Calculated properties

According to HSE06 hybrid DFT, cubic ordered Sc0.0625Ga0.9375N in I-43m has an enthalpy of formation of -0.6 eV per atom.
At the HSEsol level, monoclinic gadolinium bismuth indium sulfide (GdBi7In8S24) in Cm shows an enthalpy of formation of -0.6 eV per atom.
At the r²SCAN+rVV10 level, trigonal Y2O2Te in P-3m1 shows an enthalpy of formation of -3.2 eV per atom.
At the r²SCAN+rVV10 level, monoclinic potassium sodium bismuth selenide (KNaBi2Se4) in P2/m shows an enthalpy of formation of -0.9 eV per atom.
At the r2SCAN meta-GGA level, TmFe2Si2 in I4/mmm shows an enthalpy of formation of -0.6 eV per atom.
At the r²SCANh level, rhombohedral Ti2TaP6SeO24 in R3 shows an enthalpy of formation of -2.4 eV per atom.
According to OFR2, C49 HfSi2 has an enthalpy of formation of -0.5 eV per atom.
At the r2SCAN meta-GGA level, monoclinic LiZnBeAlS4 in Pc shows an enthalpy of formation of -1.3 eV per atom.
According to r²SCAN+U, rhombohedral TlFe(BO3)2 in R-3 has an enthalpy of formation of -2.0 eV per atom.
According to HSE06 hybrid DFT, Mn(SeO3)2 in P21/c has an enthalpy of formation of -1.0 eV per atom.
According to r2SCAN meta-GGA, monoclinic B3AsP2 in Cc has an enthalpy of formation of -0.3 eV per atom.
When Cu3AsS4 (phase not stated) is measured, the formation enthalpy is -172.2 kJ/mol, or -0.2231 eV/atom (298 K, EMF). At the HSEsol level, luzonite (Cu3AsS4) shows an enthalpy of formation of -0.3 eV per atom.
At the r²SCAN+rVV10 level, monoclinic BiAsS4 in P2_1 shows an enthalpy of formation of -0.2 eV per atom.
At the HSE06 hybrid DFT level, orthorhombic ruthenium rhodium arsenide (RuRhAs2) in Pmc2_1 shows an enthalpy of formation of -0.6 eV per atom.
According to r2SCAN meta-GGA, orthorhombic zinc beryllium telluride (ZnBe3Te4) in Pmn2_1 has an enthalpy of formation of -0.5 eV per atom.
According to r²SCAN+rVV10, MgZn4Te5 in P3m1 has an enthalpy of formation of -0.6 eV per atom.
According to r²SCAN+rVV10, tetragonal RaAc11Sb4Te8 in P4/mmm has an enthalpy of formation of -1.7 eV per atom.
At the r²SCAN+rVV10 level, tetragonal ordered Mg0.2Hg0.8Te in I-4m2 shows an enthalpy of formation of -0.3 eV per atom.
According to r2SCAN meta-GGA, monoclinic magnesium scandium nitride (MgSc5N6) in C2/m has an enthalpy of formation of -1.9 eV per atom.
In the lab, SrTiO3 (Pm-3m) shows a formation enthalpy of -1671 kJ/mol (298 K, Kubaschewski's thermochemical tables). At the HSEsol level, tetragonal SrTiO3 in I4/mcm shows an enthalpy of formation of -3.4 eV per atom.
At the r2SCAN meta-GGA level, rhombohedral barium nickel boride (Ba2Ni9B6) in R-3c shows an enthalpy of formation of -0.3 eV per atom.
At the r²SCAN+rVV10 level, ZnInPS in R3m shows an enthalpy of formation of -0.6 eV per atom.
At the r2SCAN meta-GGA level, monoclinic SbB3O6 in Cc shows an enthalpy of formation of -2.2 eV per atom.
According to r2SCAN meta-GGA, orthorhombic Be3WO4N4F4 in Pna2_1 has an enthalpy of formation of -2.2 eV per atom.